First-principles data

CdCl2-type NiCl2 in R-3m, no. 166, ε_biaxial = -4.5%, strain plane (0001) by DFT (PBE) => calculated widest DOS gap near the Fermi level E_F 1.045 eV, calculated E_LUMO − E_HOMO 1.045 eV; vs measured: unstrained NiCl2 (R-3m): band gap = 4.7 eV (single crystal, 100 K, photoconductivity)
CdI2-type PtO2, substitutional Br impurity at the O site (BrO), substituted fraction x = 1/18 by PBE+D3(BJ) => calculated widest DOS gap near the Fermi level E_F 0.734 eV, calculated E_LUMO − E_HOMO 0.000 eV; vs measured: PtO2 (P-3m1): band gap = 1.3 eV (film, optical)
Na2NbSbO6 in R3, no. 146, neutral Sb-on-Nb antisite (SbNb), 40-atom host supercell by r2SCAN meta-GGA => calculated widest DOS gap near the Fermi level E_F 3.235 eV, calculated E_LUMO − E_HOMO 3.235 eV
zinc-blende BeSe, neutral Se self-interstitial (Se_i), 54-atom host supercell by HSE06 hybrid DFT => calculated widest DOS gap near the Fermi level E_F 2.670 eV, calculated E_LUMO − E_HOMO 2.670 eV; vs measured: undoped BeSe (adamantine, F-43m): band gap = 4.3 eV (300 K)
BP in I-4m2, no. 119, substitutional As impurity at the P site (AsP), 1-in-16 doping, with +1.6% equibiaxial strain parallel to (001) by mBJ => calculated widest DOS gap near the Fermi level E_F 1.825 eV, calculated E_LUMO − E_HOMO 1.825 eV; vs measured: undoped BP (F-43m): band gap = 2.0 eV (298 K)
SiGe in I-4m2, no. 119, substitutional S impurity at the Ge site (SGe) (next to 2 Ge and 2 Si), 1-in-15 doping, with -0.8% equibiaxial strain parallel to (001) by HSE06 hybrid DFT => calculated widest DOS gap near the Fermi level E_F 0.790 eV, calculated E_LUMO − E_HOMO 0.000 eV; vs measured: Si0.5Ge0.5 (alloy, amorphous): optical gap = 1.43 eV (film, hydrogenated a-Si,Ge:H, about 50 at.% Ge, magnetron sputtered, Tauc plot)
MgGa2GeN4 in I-4, no. 82, neutral Mg vacancy defect (VMg), 32-atom host supercell by HSE06@PBE => calculated widest DOS gap near the Fermi level E_F 0.948 eV, calculated E_LUMO − E_HOMO 0.887 eV, total spin moment per cell 2 μB, maximum local spin moment 0.178 μB
Sn2GeSi9 in P31m, no. 157 by revPBE => calculated widest DOS gap near the Fermi level E_F 0.273 eV, calculated E_LUMO − E_HOMO 0.273 eV